DFT (PBE) run on Zn6S5Se (P3m1, #156), B-on-Zn substitution (site 2 of 6), substituted fraction x = 1/18 finished: lattice parameter a = 3.868 Å, lattice constant c = 18.78 Å, average distance from the dopant site to its 4 nearest neighbors = 1.984 Å, relative change in volume per atom = -1.767 %
DFT (r2SCAN) run on InGa3Sb4 (P-43m, #215) finished: lattice parameter a = 6.240 Å
DFT (PBE) run on delta-Pd2Al3, Ni-on-Pd substitution, substituted fraction x = 1/12 finished: lattice parameter a = 4.218 Å, lattice constant c = 5.212 Å, average distance from the dopant site to its 11 nearest neighbors = 2.644 Å, relative change in volume per atom = -1.149 %
DFT (PBEsol) run on CrB-type calcium monosilicide finished: lattice parameter a = 4.480 Å, cell parameter along the b axis = 10.65 Å, lattice constant c = 3.867 Å; vs measured: a = 4.59, b = 10.795, c = 3.91 Å (diffraction, on the paper's own axes)
DFT (LDA) run on MgCdZn2O4 (Pm, #6) finished: lattice parameter a = 5.291 Å, cell parameter along the b axis = 3.273 Å, lattice constant c = 11.49 Å, crystal density = 5.534 g/cm³, mean nearest-neighbour distance = 1.970 Å, interaxial angle β in the conventional cell = 90.49 deg
DFT (PBE) run on Hf2ZrTiO8 (P-42m, #111) finished: lattice parameter a = 5.079 Å, lattice constant c = 5.092 Å
DFT (PBEsol) run on BaSrF2I2 (P21/m, #11), S-on-F substitution (next to 1 Ba, 2 F and 2 Sr), substituted fraction x = 1/8 finished: lattice parameter a = 8.066 Å, cell parameter along the b axis = 4.594 Å, lattice constant c = 11.06 Å, average distance from the dopant site to its 5 nearest neighbors = 3.059 Å, relative change in volume per atom = -0.829 %
PBE+D3(BJ) run on Sb4As3Br3 (C2/m, #12) finished: lattice parameter a = 18.87 Å, cell parameter along the b axis = 4.036 Å, lattice constant c = 7.314 Å, crystal density = 5.704 g/cm³, mean nearest-neighbour distance = 2.820 Å, interaxial angle β in the conventional cell = 95.95 deg
DFT (PBEsol) run on Cd2SeTe (P-4m2, #115), As-on-Te substitution, (001)-oriented, in-plane biaxial strain of -2.4%, 1 of 8 sites doped finished: lattice parameter a = 4.351 Å, lattice constant c = 6.424 Å, average distance from the dopant site to its 4 nearest neighbors = 2.572 Å, relative change in volume per atom = -0.823 %
DFT (PBEsol) run on Ba4Nb2O9 (P63/m, #176), La-on-Ba substitution (site 3 of 3), substituted fraction x = 1/8 finished: lattice parameter a = 6.055 Å, lattice constant c = 15.81 Å, average distance from the dopant site to its 6 nearest neighbors = 2.365 Å, relative change in volume per atom = -3.904 %
DFT (PBEsol) run on In4AlP2As3 (C2, #5) finished: lattice parameter a = 13.18 Å, cell parameter along the b axis = 5.910 Å, lattice constant c = 9.330 Å, crystal density = 4.984 g/cm³, mean nearest-neighbour distance = 2.489 Å, interaxial angle β in the conventional cell = 134.8 deg
DFT (LDA) run on NbSiC2 (P63mc, #186) finished: lattice parameter a = 3.161 Å, lattice constant c = 10.97 Å, crystal density = 5.073 g/cm³, mean nearest-neighbour distance = 1.940 Å, minimum interatomic distance = 1.905 Å
DFT (PBEsol) run on PtNiSi (Imm2, #44), +3% biaxial strain in the (110) plane finished: lattice parameter a = 3.727 Å, cell parameter along the b axis = 3.990 Å, lattice constant c = 5.642 Å
DFT (PBEsol) run on HfTaC2 (R-3m, #166), Sc-on-Ta substitution, Sc doping level: 14.3% finished: lattice parameter a = 3.198 Å, lattice constant c = 15.71 Å, average distance from the dopant site to its 6 nearest neighbors = 2.277 Å, relative change in volume per atom = 0.613 %
DFT (PBEsol) run on Au5Sb (R32), Sn substituting for Sb, 1 in 4 finished: lattice parameter a = 5.146 Å, lattice constant c = 14.14 Å, average distance from the dopant site to its 12 nearest neighbors = 2.939 Å, relative change in volume per atom = -0.533 %
DFT (PBEsol) run on MoIr (P-6m2, #187) finished: lattice parameter a = 2.751 Å, lattice constant c = 4.441 Å